{"compound": "MoCo3Si4", "space_group": "R3, rhombohedral", "system": "biaxially strained by +1% in the (0001) plane", "method": "r²SCAN", "atomic volume [A^3/atom]": 12}
{"compound": "BeZnSe2", "space_group": "Cm, monoclinic", "system": "+0.8% axial strain in the [010] direction", "method": "HSE", "atomic volume [A^3/atom]": 20}
{"compound": "MnCo4Ge6", "space_group": "I-42m, tetragonal", "method": "GAM", "atomic volume [A^3/atom]": 15}
{"compound": "1T-TiS2", "system": "+2% axial strain in the [0001] direction", "method": "r2SCAN+D3(BJ)", "atomic volume [A^3/atom]": 19, "experimental value": "unstrained TiS2 (P-3m1): volume = 19.14 Å³/atom (diffraction)"}
{"compound": "Sr3Al3Si2SbO14", "space_group": "P321", "method": "MACE-MPA-0 (machine-learned potential)", "atomic volume [A^3/atom]": 13}
{"compound": "SnMoS4", "space_group": "Cm, monoclinic", "method": "r2SCAN+rVV10", "atomic volume [A^3/atom]": 20}
{"compound": "FeRh2S4", "space_group": "P-1, triclinic", "method": "PET-OMat-S (machine-learned potential)", "atomic volume [A^3/atom]": 16}
{"compound": "Pb2Cd3SnSe6", "space_group": "P3m1", "method": "MS-PBEl", "atomic volume [A^3/atom]": 26}